First-principles data

monoclinic hafnium dioxide (#14), biaxial ε∥ = -3%, (100) plane by PBE → length of lattice vector a 5.276 angstrom, lattice constant b 5.061 angstrom, unit-cell parameter c 5.183 angstrom, theoretical density 10.25 g/cm^3, mean nearest-neighbour (NN) spacing 2.077 angstrom, largest Hf–ligand distance in the first coordination shell 2.227 angstrom [lab value: HfO2 (P21/c): a = 5.116, b = 5.172, c = 5.295 Å (on the paper's own axes); unstrained HfO2 (monoclinic, P21/c): density 10.3 g/cm³ (powder)]
La5AgPb3 (#193), biaxial ε∥ = +1.6%, (10-10) plane by r2SCAN → unit-cell parameter c 7.116 angstrom, theoretical density 7.906 g/cm^3, mean nearest-neighbour (NN) spacing 3.305 angstrom, min. La–1NN distance 3.177 angstrom, largest La–ligand distance in the first coordination shell 3.729 angstrom, out-of-plane strain ε⊥ for the (10-10) orientation -1.311 % [lab value: unstrained La5AgPb3 (P63/mcm): a = 9.774, c = 6.89 Å (powder X-ray diffraction)]
AuInSTe (#24), in the unit cell of AgInSTe by PBEsol → mean nearest-neighbour (NN) spacing 2.564 angstrom, average of the 4 shortest interatomic distances from the Au site 2.610 angstrom
CsPbI2Br (#123) by PBEsol (remark: without LO-TO splitting) → top zone-centre optical mode 100 1/cm
K5LiS3 (#189) by PET-MAD-S 1.6+D3(BJ) (machine-learned potential) → lowest zone-center optical phonon frequency (negative if imaginary) -81.46 1/cm
AgBSi (P63/mmc) by TPSS → mean density of states in a window of roughly ±0.2 eV centred on EF 0.144 states/eV per atom
VZrCN (#156) by RPBE → net spin moment 0.08 μB per atom
MoTiB2 (#109) by r2SCAN → mean density of states in a window of roughly ±0.2 eV centred on EF 0.220 states/eV per atom
CSi3 (P3m1) by PBEsol → mean density of states in a window of roughly ±0.2 eV centred on EF 0.247 states/eV per atom, average band velocity magnitude at EF 5.553 10⁵ m/s, modulus of rigidity (Hill average) 56.72 GPa, Hill Young's modulus EH 144.9 GPa, C11 143.7 GPa, C12 52.05 GPa
InGaS2 (P-6m2), at 1.5 GPa by PBE+D3(BJ) → lowest zone-center optical phonon frequency (negative if imaginary) 26.98 1/cm
LaCuTa2O7 (#119) by r2SCAN → E_f -2.88 eV/atom
Y3Sn6N11 (#100) by PBEsol → theoretical density 5.892 g/cm^3, mean nearest-neighbour (NN) spacing 2.085 angstrom, length of lattice vector a 10.74 angstrom, unit-cell parameter c 5.533 angstrom, average of the 4 shortest interatomic distances from the Sn site 2.051 angstrom